1. SrNi2Ta2O9 (Cmc21): PBE+U volume per atom 13.1 Å³/atom
2. Ta<sub>4</sub>WN<sub>5</sub> (P-6m2, No. 187), -1% uniaxial deformation along [0001]: PET-OMat-S (machine-learned potential) volume per atom 10.8 Å³/atom
3. HfPtSi (Pnma, No. 62): PET-OMat-S+D3(BJ) (machine-learned potential) volume per atom 15.7 Å³/atom; vs measured: volume = 15.91 Å³/atom (diffraction)
4. AgCuTl<sub>2</sub>S<sub>4</sub> (I-4, No. 82): DFT (PBEsol) volume per atom 23.3 Å³/atom
5. Hf3ZrS4Se4 (P3m1), +2.4% biaxial strain in the (0001) plane: PBE+D3(BJ) volume per atom 23.8 Å³/atom
6. Cs4CdCo3F12 (C2): PBE+U volume per atom 17.9 Å³/atom
7. metacinnabar (HgS): DFT-LDA volume per atom 24.7 Å³/atom; vs measured: volume = 25.05 Å³/atom (diffraction)
8. Ta<sub>2</sub>NbVO<sub>10</sub> (Pm, No. 6), +1.5% uniaxial deformation along [001]: SevenNet-l3i5 (machine-learned potential) volume per atom 14.0 Å³/atom
9. PtNi<sub>5</sub> (Pmmm, No. 47): MEAM (force field) volume per atom 11.6 Å³/atom
10. orthorhombic NiSi (Pnma, No. 62), ε<sub>biax</sub> = -1.5% in the (001) plane: r2SCAN meta-GGA volume per atom 11.7 Å³/atom; vs measured: unstrained NiSi (Pnma): volume = 12.15 Å³/atom (diffraction)
11. willemite-II Si<sub>3</sub>N<sub>4</sub>: PET-OMAD-S (machine-learned potential) volume per atom 9.6 Å³/atom; vs measured: Si3N4 (P63/m): volume = 10.42 Å³/atom (diffraction)
12. VCoSi (F-43m, No. 216), ε<sub>biax</sub> = +3% in the (001) plane: PET-OMat-S (machine-learned potential) volume per atom 13.8 Å³/atom; vs measured: unstrained VCoSi (Pnma): volume = 12.23 Å³/atom (293 K, diffraction)
13. KCdSb (P4/nmm, No. 129), ε<sub>biax</sub> = -2% in the (001) plane: DFT-LDA volume per atom 28.8 Å³/atom
14. wurtzite GaP: DFT (PBEsol) volume per atom 20.1 Å³/atom; vs measured: GaP (F-43m): volume = 20.24 Å³/atom (diffraction)
15. BiSbTe<sub>2</sub> (P3m1, No. 156), ε<sub>biax</sub> = +1.2% in the (0001) plane: PBE+D3(BJ) volume per atom 32.7 Å³/atom
16. RuPtAgAl (P4<sub>2</sub>/mmc, No. 131): DFT (PBEsol) volume per atom 14.6 Å³/atom
17. InAlN<sub>2</sub> (P3m1, No. 156), +3% uniaxial deformation along [0001]: DFT (PBE) volume per atom 13.5 Å³/atom
18. NbCl<sub>5</sub> (Immm, No. 71): PBE+D3(BJ) volume per atom 25.2 Å³/atom; vs measured: NbCl5 (C2/m): volume = 26.88 Å³/atom (diffraction)
19. Sn6C5Ge (P3m1): DFT-LDA volume per atom 17.4 Å³/atom
20. rock-salt ScN (Fm-3m, No. 225), -1.6% uniaxial deformation along [110]: DFT (PBEsol) volume per atom 11.0 Å³/atom; vs measured: unstrained ScN (Fm-3m): volume = 10.94 Å³/atom (diffraction)
21. GeZn<sub>2</sub>O<sub>3</sub> (P3m1, No. 156): MACE-MPA-0 (machine-learned potential) volume per atom 13.9 Å³/atom
22. GeSi<sub>2</sub>C<sub>2</sub>Sn (Imm2, No. 44), ε<sub>biax</sub> = +1.5% in the (010) plane: PET-OMat-S (machine-learned potential) volume per atom 15.7 Å³/atom
23. Ti<sub>2</sub>NbN<sub>3</sub> (I4/mmm, No. 139): PET-OMat-S (machine-learned potential) volume per atom 10.2 Å³/atom
24. BiTeCl (P6<sub>3</sub>mc, No. 186): r2SCAN+D3(BJ) volume per atom 33.0 Å³/atom
25. chalcopyrite LiInSe2 (I-42d): PET-OMat-S+D3(BJ) (machine-learned potential) volume per atom 25.6 Å³/atom
26. Ti<sub>4</sub>GeSi<sub>7</sub> (C2, No. 5): PET-OMat-S (machine-learned potential) volume per atom 14.4 Å³/atom
27. BaNi<sub>2</sub>As<sub>2</sub> (C2/m, No. 12), ε<sub>biax</sub> = -2% in the (001) plane: DFT (PBE) volume per atom 20.0 Å³/atom
28. CuPt-ordered InGaAs<sub>2</sub> (R3m, No. 160): optB86b-vdW volume per atom 26.1 Å³/atom
29. Ca<sub>3</sub>Mn<sub>2</sub>O<sub>7</sub> (Cmc2<sub>1</sub>, No. 36), +1.5% uniaxial deformation along [001]: PET-OMat-S (machine-learned potential) volume per atom 11.7 Å³/atom; vs measured: unstrained Ca3Mn2O7 (Cmc21): volume = 11.10 Å³/atom (298 K, diffraction)
30. Ge<sub>5</sub>Si<sub>9</sub> (Imm2, No. 44): DFT (PBEsol) volume per atom 20.9 Å³/atom
31. CaHfO<sub>2</sub>F<sub>2</sub> (R3m, No. 160), -0.8% uniaxial deformation along [11-20]: PET-OMAD-S (machine-learned potential) volume per atom 12.0 Å³/atom
32. SrRu<sub>2</sub>FeSn<sub>6</sub> (Cmcm, No. 63): DFT (PBE) volume per atom 23.1 Å³/atom